Simulation summary

Formula	Space group	Case	Theory	Remark	Result	experiment
MgCNi$_3$	Pm$\bar{3}$m	[001] axis strained uniaxially by +1.6%	MACE-MPA-0 (machine-learned potential)	-	mean atomic volume 11.2 Å³ per atom	-
SrSnO$_3$	Imma	(001)-plane biaxial strain: -4.5%	DFT-PBEsol	-	static ε$_r$ 15.6	unstrained SrSnO3 (perovskite, Pnma): static permittivity 18 (ceramic, 293 K, at 1 MHz)
CdZnSe$_2$	P3m1	-	DFT-PBE	-	calculated E$_g$^dir 0.747 eV	CdZnSe2 (alloy, F-43m): band gap 2.1 eV (experimental value quoted from Adachi's 2009 compilation)
Bi5SbSe6	P3m1	-	PET-OMat-S (machine-learned potential)	doubtful: it includes the strain energy of another functional's geometry	formation energy from the elements -0.29 eV atom⁻¹	-
HfZrO$_4$	P$\bar{4}$m2	-	GW (G0W0@PBE)	-	calculated energy gap 5.85 eV	-
YInO$_3$	R32	-	MACE-MPA-0+D3(BJ) (machine-learned potential)	-	VRH shear modulus G 55.70 GPa; aggregate Young's modulus Y (VRH) 148.6 GPa; single-crystal elastic constant C11 248.0 GPa; single-crystal elastic constant C12 132.8 GPa; single-crystal elastic constant C13 108.2 GPa; single-crystal elastic constant C33 179.6 GPa	-
CdHg5Te6	P31m	+0.75% shear strain between [1-100] and [0001]	DFT-PBEsol	-	nearest-neighbor distance averaged over all atoms 2.818 Å; min. Hg–1NN distance 2.819 Å; longest Hg–neighbour distance in the first coordination sphere 2.827 Å	-
GeSi4C4Sn	P3m1	-	DFT-PBE	-	mean atomic volume 13.4 Å³ per atom	-
PbGeI$_6$	P312	-	PBE+D3(BJ)	-	cell length a 7.204 Å; lattice parameter c 6.815 Å; density ρ 5.645 g/cm³; nearest-neighbor distance averaged over all atoms 2.891 Å	-
CsScBr$_2$Cl	P4/mmm	+2.25% biaxial strain in (110), no Poisson relaxation	rev-vdW-DF2	-	electronic density of states near the Fermi level (within about 0.2 eV) 0.639 states/eV per atom; elastic strain energy 6.121 meV/atom; mean in-plane stress (negative in compression) 1.576 GPa	-
Ga$_3$Al$_2$As$_4$Sb	R3m	(0001)-plane biaxial strain: +0.8%	DFT-PBEsol	-	elastic strain energy 1.289 meV/atom; mean in-plane stress (negative in compression) 1.146 GPa	-
L21 AuAgZn$_2$	-	(001)-plane biaxial strain: +1.6%	DFT-PBEsol	-	electronic density of states near the Fermi level (within about 0.2 eV) 0.235 states/eV per atom; ⟨v$_F$⟩ 14.26 10⁵ m/s; mean in-plane stress (negative in compression) 0.087 GPa	-
orthorhombic K$_3$SbS$_4$	-	(001)-plane biaxial strain: +2%	DFT-PBE	-	longest S–neighbour distance in the first coordination sphere 2.377 Å; strain perpendicular to the (001) plane -0.810 %	-
HgZnPI	Pmm2	(001)-plane biaxial strain: -2%	HSE06@PBE	-	calculated energy gap 2.01 eV	-
Ca$_2$TiSnO$_6$	Fm$\bar{3}$m	with the lattice vectors of Sr$_2$TiSnO$_6$	AM05	-	calculated energy gap 3.03 eV	-
Hf3Ti2NbN6	Amm2	-	DFT-PBE	-	formation energy from the elements -1.58 eV atom⁻¹	-